First-principles data

Within r2SCAN+rVV10, monoclinic In2Se2S [Cc, No. 9] is found to have a magnetization M of 0.00 μB/atom.

As measured, SmCu3Fe4O12 (Im-3) has a volume of 9.88 Å³/atom (300 K, diffraction). Within r2SCAN+U, SmCu3Fe4O12 [Im-3] is found to have a volume of 10.1 Å^3/atom.

The (1 0 -1) face of monoclinic ordered Be2GaGe1.5Si0.5N5 [C2, No. 5] was studied in r2SCAN, where its ionization potential equals 6.05 eV.

Within r2SCAN, monoclinic Ag2OF [C2/m, No. 12] is found to have a volume of 14.0 Å^3/atom.

trigonal Al6ON3 [P3m1, No. 156] was studied in r2SCAN, where its ΔH_f equals -1.46 eV per atom.

HfTe2 [P63mc] was studied in r2SCAN+rVV10, where its shear modulus of elasticity equals 17 GPa and its tensile modulus equals 42 GPa.

tetragonal Bi2Pd2O2Te [I4mm, No. 107] was studied in r2SCAN+rVV10, where its volume equals 18.6 Å^3/atom.

monoclinic BaSr5As3 [C2/c, No. 15] was studied in r2SCAN, where its volume equals 38.2 Å^3/atom.

Within r2SCAN+rVV10, monoclinic SiTeSe [P2_1/c, No. 14] is found to have a volume of 31.2 Å^3/atom.

Within r2SCAN+rVV10, NbS3-HP [P21/m] is found to have a bulk modulus K of 53 GPa.

monoclinic Mg3MnScN4 [P2/c, No. 13] was studied in r2SCAN, where its mass per unit volume equals 3.55 g/cc, its E_hull (compound itself excluded from the hull) equals 76 meV per atom and its atomisation energy per atom equals 4.58 eV per atom.

tetragonal TiCr2Ir3 [P4/mmm, No. 123] was studied in r2SCAN, where its ΔH_f equals -0.42 eV per atom.

monoclinic CuCo2FeO5 [C2/m, No. 12] was studied in r2SCAN+U, where its computed E_g (direct) equals 0.30 eV.

Nb2VO6 [Pbcn] was studied in r2SCAN+U, where its mass per unit volume equals 5.33 g/cc.

Experiment gives FeN (P63/mmc) a bulk modulus of 185 GPa (single crystal, single-crystal synchrotron XRD in a diamond anvil cell). hexagonal FeN [P6_3mc, No. 186] was studied in r2SCAN, where its bulk modulus K equals 167 GPa.

The (1 1 1) face of tetragonal CoZn2Sn [P4_2/mnm, No. 136] (NSP calculation) was studied in PBEsol, where its vacuum work function equals 4.14 eV.

orthorhombic CoRu2S6 [Pca2_1, No. 29] was studied in r2SCAN+rVV10, where its ΔH_f equals -0.66 eV per atom.

In experiments on CrPt3 (Pm-3m), the volume is 14.52 Å³/atom (diffraction). L12 CrPt3 [Pm-3m] was studied in r2SCAN, where its volume equals 14.8 Å^3/atom.

Within PBEsol+DMFT at 600 K, paramagnetic, cubic TcO3 [Pm-3m, No. 221] is found to have a DMFT mass enhancement of 1.11, a linear specific-heat coefficient γ (DMFT, per f.u.) of 2.8 mJ/(mol K²), a largest instantaneous local magnetic moment along one axis from DMFT of 1.68 Bohr magnetons, a largest long-time local moment (z component, paramagnetic DMFT) of 0.09 Bohr magnetons and a gap in the paramagnetic DMFT spectral function of 0.0 eV.

cubic FeAs3 [Im-3, No. 204] was studied in r2SCAN, where its computed E_g equals 0.00 eV.

Within r2SCAN, the (1 2 0) face of orthorhombic ordered Cd0.5Zn0.5S [Pmc2_1, No. 26] is found to have an E_surf of 0.45 J/m².

Cu2Hg2SnSe5 [P21212] was studied in r2SCAN+rVV10, where its volume equals 25.1 Å^3/atom.

Within PBEsol, orthorhombic Co2Ni2PdAs [Cmcm, No. 63] is found to have a volume of 12.0 Å^3/atom.

cubic RbFe4Sb12 [Im-3, No. 204] was studied in r2SCAN, where its volume equals 23.5 Å^3/atom.